Computed values

1. V₃Ru₂Fe₂, thin film exposing the (0001) face, about 12 Å thick (on the ordered crystal's own axes): PBEsol+DMFT calculated band gap 0.00 eV
2. Sr₄PbO₆ [R3̄c]: MS2 (remark: doubtful) harmonic mean of the directional hole effective masses 2.241 m_e
3. WPt₃ [Pmmn], (100) facet, 9.1 Å film: DFT (PBEsol) electronic density of states near the Fermi level (within about 0.2 eV) 0.781 states/eV per atom
4. Sr₈Bi₃SbO₂ [Amm2]: r2SCAN meta-GGA atomic volume 31.7 Å³ per atom
5. LaRhNiP₂ [P4/nmm], (100) facet, 10.2 Å film: HSE06 hybrid DFT calculated band gap 0.00 eV
6. WNi₃Pt₃Cu₅ [Cm]: SevenNet-l3i5 (machine-learned potential) G_VRH 54.24 GPa, VRH Young's modulus 148.8 GPa, maximum zone-centre vibrational frequency of the computational cell 230.7 1/cm, formation energy referenced to the Cmmm phases of WPt₆Cu₅ and WNi₆Cu₅ -15.51 meV atom⁻¹, Voigt-Reuss-Hill Poisson ratio ν_VRH 0.372, polycrystalline longitudinal sound velocity 4.444 km/s
7. MgHf₂Zr [P4mm], (110) facet, 10.9 Å film: DFT (PBEsol) electronic density of states near the Fermi level (within about 0.2 eV) 1.176 states/eV per atom
8. MgTi5 [P-6m2], (11-20) surface, 4.4 Å film: r2SCAN+rVV10 (remark: doubtful: it includes the strain energy of another functional's geometry) surface formation energy 1.93 J m⁻²
9. In4GaAl3Sb8 [Fmm2], neutral In-on-Al antisite (site 1 of 2), 32-atom cell: HSE12 calculated max. energy gap near EF 1.135 eV, calculated gap between the highest occupied and lowest unoccupied levels 1.135 eV
10. InSiS₃ [C2/m], nanosheet, 1 layer: PBEsol+D3(BJ) IP 5.63 eV
11. zinc-blende BeS [F-43m]: HSE06 hybrid DFT calculated max. energy gap near EF 4.070 eV, calculated gap between the highest occupied and lowest unoccupied levels 4.070 eV [measured: band gap = 5.5 eV]
12. MoRh₆Ga [P4/mmm]: PET-MAD-S 1.6 (machine-learned potential) c44 156.7 GPa, Voigt-Reuss-Hill Poisson ratio ν_VRH 0.295, polycrystalline longitudinal sound velocity 5.684 km/s, transverse elastic wave velocity in the polycrystal 3.063 km/s, θD from the mean sound velocity 423.8 K
13. LaRuCoB2 [I-4m2], neutral La vacancy, 25-atom cell, from the pure elements: HSE06 hybrid DFT (remark: doubtful: it includes the strain energy of another functional's geometry) E_f 4.31 eV
14. In₂GaAs₃ [C222₁], (110) facet, 5.7 Å film: DFT (PBEsol) electron affinity χ 3.92 eV
15. Sr₃GeO₅ [I4/mcm], substitutional Ga impurity at the Ge site, 1 in 4: PET-OMat-S (machine-learned potential) ΔE_sub 1.16 eV
16. CuMoO4 [Cmcm], (110) surface, 14.4 Å film: r2SCAN+rVV10 maximum spin magnetic moment on a single atom 0.968 μB
17. Ta₄V₂Si₅ [C2/c], substitutional Sb impurity at the Si site (next to 3 Si, 5 Ta and 2 V), 1 in 20: BEEF-vdW (remark: doubtful: it includes the strain energy of another functional's geometry) ΔE_sub 2.39 eV
18. Pt₄S₂Se₃Te₃ [Pm], neutral Pt-site vacancy (site 2 of 4), 24-atom cell, from the pure elements: DFT (PBEsol) E_f 1.97 eV
19. indium(II) telluride (InTe) [R3̄m], nanosheet, 1 layer: HSEsol calculated band gap 2.05 eV [measured: InTe (P63/mmc): band gap = 1.8 eV (film, 2 layers, scanning tunnelling spectroscopy)]
20. ScSeS [C2/m], (001) surface, 5.0 Å film: DFT (PBEsol) IP 5.14 eV
21. Cs₂RuO₂Cl₄ [I4/mmm], (100) facet, 3.6 Å film: r2SCAN meta-GGA electron affinity χ 4.79 eV
22. SnGeSi₄ [P3m1], substitutional P impurity at the Si site (site 6 of 8), 12.5% P: DFT (PBEsol) calculated gap between the highest occupied and lowest unoccupied levels 0.000 eV
23. L12 TaIr₃ [Pm3̄m], substitutional In impurity at the Ir site, 1 in 24: r2SCAN+SOC electronic density of states near the Fermi level (within about 0.4 eV) 0.365 states/eV per atom
24. hexagonal LaH₃O₃, (0001) facet, 3.8 Å film: r2SCAN+D3(BJ)+SOC IP 6.20 eV
25. Na₃Sr₃La₃O₂F₁₆ [P1], far pair: r2SCAN+D4 (remark: doubtful: the reference from which the result counts may be unsound) pair interaction energy E_int (negative values indicate attraction) -0.034 eV
26. CsAgPSe₃ [P2₁/c], neutral Li interstitial defect, 24-atom cell, from the pure elements: LAK (remark: doubtful: it includes the strain energy of another functional's geometry) E_f 0.14 eV
27. AuCu2GeTe4 [I-42m], neutral Cu vacancy, 32-atom cell: HSE06 hybrid DFT electronic density of states near the Fermi level (within about 0.4 eV) 0.447 states/eV per atom
28. LiCd₂InTe₄ [I4̄2m]: mBJ calculated max. energy gap near EF 1.952 eV, calculated gap between the highest occupied and lowest unoccupied levels 1.952 eV
29. NaAu₃TiTe₄ [P4̄3m], neutral Ti-site vacancy, 36-atom cell: HISS (remark: doubtful: the moment doesn't fit the electron count, so bands are partly filled on this k-mesh) calculated max. energy gap near EF 1.016 eV, calculated gap between the highest occupied and lowest unoccupied levels 0.000 eV, M_tot per cell 3.486 μB, maximum spin magnetic moment on a single atom 0.362 μB
30. Ba₈AuAg₃ [R3̄m], neutral Ag-site vacancy, 24-atom cell: mBEEF electronic density of states near the Fermi level (within about 0.4 eV) 1.110 states/eV per atom
31. V₅Ga₂Si [I4/mcm], substitutional Al impurity at the Ga site, 12.5% Al: r2SCAN+rVV10 electronic density of states near the Fermi level (within about 0.4 eV) 0.550 states/eV per atom
32. RhCoCu₂Al₆ [P3m1], (112̄0) facet, 8.1 Å film: vdW-DF3-opt2 (remark: doubtful: it includes the strain energy of another functional's geometry) surface formation energy 1.66 J m⁻²